Simulation summary

Mn1 P1 Rb1 (P4/nmm) was studied in r2SCAN+rVV10, where its largest atomic moment equals 3.91 μB, its magnetisation equals 0.00 T and its lead of parallel spins over the best other order equals -440 meV per magnetic atom. When it is measured, the ordered moment is 3.87 μB (powder, for Mn, 12.5 K, neutron diffraction).

Within a test of r2SCAN+U's magnetic order (no splitting calculated), LaCu2O4 (C2/c) (remark: not an altermagnet, but too close in energy to one to be ranked) is found to have a mean altermagnetic splitting in HSE06 of 0.000 eV.

Within an optimally tuned hybrid (PBE-based), post-aragonite calcium carbonate (Pmmn) is found to have a calculated excess of the least direct gap over the band gap, by the optimally tuned hybrid of 0.15 eV, a tuned share of exact exchange at short range of 33.6 % and a spread of the Wannier function that it's tuned on of 1.80 Å².

NaCoTaS3 (P3m1) was studied in r²SCAN, where its volume equals 17.7 Å³/atom.

Within r²SCAN, KClO3 (I-43m) is found to have a net magnetic moment of 0.00 μB/atom.

Mo1 O5 Sb1 (P2₁/c) was studied in r2SCAN+rVV10, where its calculated band gap equals 0.00 eV.

Within r²SCAN, Na9Li4Fe3Zr3Ti5O27 (P1) is found to have a volume of 11.0 Å³/atom.

Within r²SCAN, Ir4B (Pm) is found to have a volume of 13.2 Å³/atom.

Within HSE06, B4 Lu2 O9 (P-1) is found to have a calculated band gap of 7.70 eV.

Cu3 Fe3 Mg4 O15 Sb2 (P-62m) was studied in r2SCAN+U (remark: the magnetic order is undecided), where its net magnetic moment equals 0.19 μB/atom.

Within PBEsol+DMFT at 600 K, paramagnetic, KNiO2 (C2/m) (double counting: following, kelvin: 600) is found to have a gap of the paramagnet by DMFT of 1.5 eV, a paramagnet's largest lasting local moment along one axis by DMFT of 1.10 μB and a largest instantaneous local moment along one axis by DMFT of 1.35 μB.

Within r²SCAN, Mo1 O2 Sc1 (P2₁/m) (no spin) is found to have a formation energy of -2.60 eV/atom.

Within r²SCAN, a (1 0 0)-oriented surface of B1 thorium monocarbide is found to have a surface energy of 0.88 J/m2.

Sr2RhGa (R3m) was studied in r2SCAN+rVV10, where its net magnetic moment equals 0.00 μB/atom.

The (0001) surface of SrCdSn (P63mc) was studied in r2SCAN+rVV10, where its surface energy equals 0.83 J/m2.

Cr1 O3 V1 (R3c) was studied in r2SCAN+U, where its formation energy equals -2.44 eV/atom.

Ga2SnO3 (P2/m) was studied in r2SCAN+rVV10, where its volume equals 14.5 Å³/atom.

Within r2SCAN+rVV10, a (10-10)-oriented surface of Cl3 Cu1 Sn1 (R-3c) is found to have a surface energy of 0.22 J/m2.

Cd1 Ge2 Mg1 P4 (Pc) was studied in HSE06, where its net magnetic moment equals 0.00 μB/atom.

ZrOsTe (F-43m) was studied in r²SCAN, where its bulk modulus equals 161 GPa.

Within r2SCAN+rVV10, As5 La1 W2 (P-1) is found to have a net magnetic moment of 0.00 μB/atom.

Within r²SCAN, Al1 Cr2 Sn1 Ti4 (Pmmm) is found to have a formation energy of -0.19 eV/atom.

Within r²SCAN, a (10-11)-oriented surface of As2 Ge6 In2 Sr1 (P-3m1) is found to have a surface energy of 0.72 J/m2.

Ge1 N4 Zr2 (Pmma) was studied in r²SCAN, where its volume equals 12.5 Å³/atom.